{"formula": "LiNiGe", "sg": "F4̄3m", "xc": "DFT-r2SCAN", "ρ_calc [g/cm3]": 5.38, "atomization energy per atom [eV atom⁻¹]": 3.50, "total density of states (TDOS) at EF [per eV per atom]": 0.525}
{"formula": "FeO₂", "sg": "Pbca", "xc": "r2SCAN+U", "remark": "the magnetic order is undecided", "magnetization M [μB/atom]": 0.00}
{"formula": "Ag₂NiPdF₆", "sg": "R3̄", "xc": "r2SCAN+U", "ρ_calc [g/cm3]": 6.31}
{"formula": "Ir₃As₂P₄", "sg": "P2₁/c", "xc": "DFT-r2SCAN", "bulk modulus B0 [GPa]": 194}
{"formula": "Si₂H₅Cl₂", "sg": "P1", "xc": "r2SCAN+D4", "ρ_calc [g/cm3]": 1.36, "decomposition energy ΔEd (compound minus competing phases) [meV per atom]": 113}
{"formula": "AgInGeS₄", "sg": "I4̄", "xc": "r2SCAN+rVV10", "E_form [eV atom⁻¹]": -0.50}
{"formula": "Cs₂AgAuCl₆", "sg": "P4/mmm", "xc": "r2SCAN+rVV10", "mean atomic volume [A^3/atom]": 27.9, "experiment": "Cs2AgAuCl6 (Fm-3m): volume 28.53 Å³/atom (diffraction)"}
{"formula": "Ta₅OsB₄", "sg": "P4/m", "case": "treated as non-magnetic", "xc": "DFT-PBE", "mean atomic volume [A^3/atom]": 12.3}
{"formula": "BaMgCo₄O₇", "sg": "Imm2", "xc": "r2SCAN+U", "mean atomic volume [A^3/atom]": 12.5}
{"formula": "KCr3S5", "sg": "P21/m", "xc": "DFT-r2SCAN", "E_form [eV atom⁻¹]": -1.17}
{"formula": "Hf3N4", "sg": "P-43m", "xc": "DFT-PBE", "E_form [eV atom⁻¹]": -1.24}
{"formula": "LiMnO(SO4)", "sg": "P-1", "xc": "r2SCAN+U", "maximum local moment m_max [Bohr magnetons]": 3.29, "μ0M [T]": 0.00, "magnetic energy difference ΔE = E_other − EFM (lowest-energy other order) [meV per magnetic atom]": -2}